Computed values

PBEsol predicts that the (11-20) surface of PbRuTeO6 (space group #149) (10.5 Å film) has a work function φ of 5.31 eV. HSE06 gives corundum-type indium sulfide a calculated largest energy gap near the Fermi level of 1.425 eV and a calculated energy separation between the highest filled and lowest empty states of 1.425 eV. As measured, In2S3 (I41/amd) has a band gap of 2.1 eV. HISS predicts that the (11-20) surface of HNiOCl (space group #186) (8.3 Å film) has a calculated band gap Eg of 5.14 eV. HSE06 gives the (110) surface of SrMnZrN3 (space group #11) (9.0 Å film) a maximum local spin moment of 2.488 μB. rev-vdW-DF2 predicts that Mn substituting for Cu in Ru3CuAl6 (space group C2) (1 in 4) has a density of electronic states g(E) within roughly 0.4 eV on either side of the Fermi level of 0.365 states/eV per atom. HSE12s predicts that Ca2PtAu (space group #38) has a density of electronic states g(E) within roughly 0.2 eV on either side of the Fermi level of 0.293 states/eV per atom and an average Fermi velocity of 8.208 10⁵ m/s. optB88-vdW predicts that the neutral C interstitial in ZrNiSi (space group #44) (24-atom cell, from the pure elements) (remark: doubtful: it includes the strain energy of another functional's geometry) has a defect formation energy of 0.71 eV. HISS gives the (010) surface of In2AlNP2 (space group #44) (9.8 Å film) an electron affinity of 4.00 eV. PBEsol gives Co6Pd (space group #139) a magnetization M of 1.45 μB per atom. PBEsol gives the neutral Sn vacancy (next to 4 Ge) in Sn4Ge3Si3 (space group #8) (30-atom cell, from the pure elements) a defect formation energy of 0.01 eV. HSE06@PBE predicts that a (001) thin film of MgZnO2 (about 12 Å thick ({110} on the underlying cubic axes)) has an electron affinity of 4.33 eV. MACE-MPA-0 (machine-learned potential) gives the neutral Ti vacancy in TiCoPdGa (space group #119) (32-atom cell, from the pure elements) a defect formation energy of 2.11 eV. PBEsol predicts that the (100) surface of Cs2AuBr7 (space group I4/mmm) (4.0 Å film) has a surface energy of 0.11 J/m². EAM (force field) predicts that TiCu3Al2 (space group P63/mmc) (remark: doubtful: it relaxed to a cell whose proportions differ from the given one's by over 8%) has a cell volume per atom of 14.7 Å3/atom. rVV10 gives Li substituting for In (site 1 of 2) in γ-InSe (space group R3m) (7.14% Li) a calculated energy separation between the highest filled and lowest empty states of 0.000 eV. HISS+SOC gives the (010) surface of Cd4ZnS4Se (space group Imm2) (8.1 Å film) a calculated lowest direct band-gap energy E_dir of 2.861 eV. SevenNet-0 (machine-learned potential) gives V3Ru2Fe2 (space group #166) a cell volume per atom of 12.5 Å3/atom. PBEsol+DMFT gives a Mn dopant on a W site in hexagonal tungsten carbide (space group #187) (1 in 18) a largest screened d-shell local moment in the paramagnetic phase of 0.091 μB and an instantaneous d-shell moment (maximum over sites) of 1.898 μB. PBEsol predicts that MgZnGa (space group P-6m2) (remark: without LO-TO splitting) has a maximum zone-center phonon frequency (no LO-TO splitting) of 211 cm^-1. PBEsol gives a (101) thin film of FePt4Pd (about 11 Å thick, with Ni for the outermost Pt) an avg. NN distance rNN of 2.544 angstrom, an out-of-plane distance between the outermost atoms of 9.097 angstrom and a first-neighbor distance from a substitutional site to the film's host atoms of 2.414 angstrom. RS-DDH gives a Ti dopant on a Ge site in kesterite copper zinc germanium sulfide (1 in 4) a calculated largest energy gap near the Fermi level of 1.794 eV and a calculated energy separation between the highest filled and lowest empty states of 1.794 eV. In the lab, undoped Cu2ZnGeS4 (I-4) shows a band gap of 2.07 eV (300 K, optical transmission). r2SCAN predicts that an Au dopant on a Cd site (site 1 of 5) in Cd5ZnSe6 (space group #1) (1 in 10) has a substitutional energy of 2.43 eV. PET-MAD-S 1.6 (machine-learned potential) predicts that a Pb dopant on a Ga site (5-fold site) in Ba2CuGa3Al4 (space group #21) (1 in 9) has a substitutional energy of 0.54 eV. HSE12s predicts that the (110) surface of Ta3Nb4 (space group #139) (11.6 Å film) (remark: doubtful: it includes the strain energy of another functional's geometry) has a surface energy of 2.46 J/m².